MACE-MPA-0+D3(BJ) (machine-learned potential) predicts that alpha-alane (AlH3) has a V/N of 8.5 Å³/atom. Experiment gives AlH3 (Pnnm) a volume of 9.52 Å³/atom (293 K, diffraction).
r²SCAN predicts that a sheet of AgCrP2Se6 (No. 5) (2 layers) has a magnetic moment per atom of 0.30 Bohr magnetons per atom.